| crystal | symmetry | system | measured | method | remark | result |
|---|---|---|---|---|---|---|
| NiIr7 | P-6m2 | - | - | r2SCAN+rVV10 | the magnetic order is undecided | maximum on-site magnetic moment 0.54 μB; μ_0M_s 0.08 T; absolute DOS spin polarization at EF 10 %; min(E_non-FM) − EFM 1 meV per magnetic atom |
| Ba4Pd3Si5 | P-6m2 | - | - | r²SCAN | - | density 5.40 g cm⁻³; energy relative to the most stable decomposition products 69 meV per atom; cohesive energy per atom 4.31 eV/atom; total density of states (TDOS) at EF 0.86 per eV per atom |
| NaGeSbO5 | No. 15 | - | - | r²SCAN | - | magnetic moment 0.00 μB per atom |
| Be(OH)F | No. 146 | - | - | r2SCAN+rVV10 | - | computed band gap Eg 6.54 eV |
| Ir5Zn2GeB2 | No. 127 | - | - | a learned potential, at 300 K with vibrations, on a structure that the potential relaxed and DFT didn't | - | vibrationally corrected equilibrium volume at 300 K (machine learning interatomic potential) 12.67 Å3/atom |
| KW2O6 | No. 225 | - | - | r²SCAN | - | minimum plasma energy over polarizations 4.56 eV; solar-weighted absorptance of a planar surface 43 %; −ε′/ε″ (633 nm) 0.56; reflectivity at 633 nm 39 %; light transmittance τv of a layer of thickness 10 nm under daylight illumination 97 %; absolute reflectance anisotropy between polarizations at 633 nm 0 points |
| AgInSn2S4 | No. 12 | - | - | r2SCAN+rVV10 | - | formation energy per atom -0.49 eV/atom |
| La3Al2Si2 | No. 71 | - | - | r²SCAN | - | magnetic moment 0.00 μB per atom |
| Cs2K2CdP2 | No. 166 | element: K | - | r2SCAN+rVV10, harmonic | - | min ω_opt(Γ) (r2SCAN, < 0 if imaginary) 36 cm⁻¹; highest optical phonon frequency at the Gamma point calculated with r2SCAN without LO/TO splitting 347 cm⁻¹; min. cell-doubling phonon freq. (r2SCAN, imaginary as negative) 13 cm⁻¹; r2SCAN imaginary soft-mode frequency (most negative value, 0 if none) 0 cm⁻¹; highest frequency in the r²SCAN phonon dispersion 378 cm⁻¹; average phonon frequency (r2SCAN) 107 cm⁻¹ |
| Mg2ZnP2 | P3m1 | - | - | r2SCAN with independent particles and HSE06's gap, where absorption reaches 1 per μm | by direct transitions alone, 0.70 eV above the indirect gap | absorption onset (α = 1 μm⁻¹) 2.35 eV |
| YZrCu4Si4 | No. 123 | - | - | r²SCAN | - | formation energy per atom -0.55 eV/atom |
| K2HgO2 | I4/mmm | - | volume 21.42 Å³/atom (diffraction) | r2SCAN+rVV10 | - | average volume per atom 20.7 Å3/atom |
| KNa2BeF5 | No. 140 | - | - | r²SCAN | - | magnetic moment 0.00 μB per atom |
| HfBCl | No. 160 | - | - | r2SCAN+rVV10 | - | average volume per atom 15.0 Å3/atom |
| ZrBeB | No. 187 | - | - | r²SCAN | - | formation energy per atom -0.63 eV/atom |
| AlPS4 | No. 112 | - | - | r²SCAN | - | density 2.01 g cm⁻³; energy relative to the most stable decomposition products -28 meV per atom; cohesive energy per atom 3.83 eV/atom |
| InAlSe2S | No. 160 | - | - | r²SCAN | - | formation energy per atom -0.86 eV/atom |
| CuSe3Br | No. 53 | - | volume 24.80 Å³/atom (diffraction) | r2SCAN+rVV10 | - | average volume per atom 24.9 Å3/atom |
| K4LiTa3O10 | No. 186 | - | - | r²SCAN | - | formation energy per atom -2.69 eV/atom |
| Na2PoTe | Cmcm | - | - | r2SCAN+rVV10 | - | magnetic moment 0.00 μB per atom |
| Ca2Pb7F18 | P42/mnm | - | - | r²SCAN | - | magnetic moment 0.00 μB per atom |
| NaAc2Cu3O6 | No. 12 | - | - | r2SCAN+rVV10 | - | average volume per atom 13.6 Å3/atom |
| Ra3Au | No. 71 | - | - | r²SCAN | - | magnetic moment 0.00 μB per atom |
| Li4CaSn4Te7 | No. 164 | - | - | r2SCAN+rVV10 with independent particles and HSE06's gap | - | ε∞ (IPA) 14.29; polarization anisotropy of the absorption onset 0.12 eV; photovoltaic efficiency limit for an absorber thickness of 30 nm 13.9 %; absorption coefficient at 589 nm 22.88 per μm |
| Si3P2 | No. 12 | - | - | r²SCAN | - | density 2.30 g cm⁻³; cohesive energy per atom 4.26 eV/atom |
| Y3BiO4Cl4 | Pmm2 | - | - | r2SCAN+rVV10 | - | magnetic moment 0.00 μB per atom |
| CaZr2S3 | P-3m1 | - | - | r2SCAN+rVV10, from the optical spectrum | - | intraband plasma frequency 4.37 eV |
| Li4Br3Cl | No. 221 | - | - | HSE06 | - | computed band gap Eg 6.63 eV |
| TlSe | No. 166 | - | - | r2SCAN+rVV10 | - | magnetic moment 0.00 μB per atom |
| SrCeN2 | No. 166 | - | - | r²SCAN | - | formation energy per atom -1.40 eV/atom |
| LiCa3SiCl3 | No. 221 | - | - | HSE06 | - | computed minimum direct band gap 0.63 eV |
| Cu2ZnBr4 | No. 111 | - | - | r²SCAN | - | magnetic moment 0.00 μB per atom |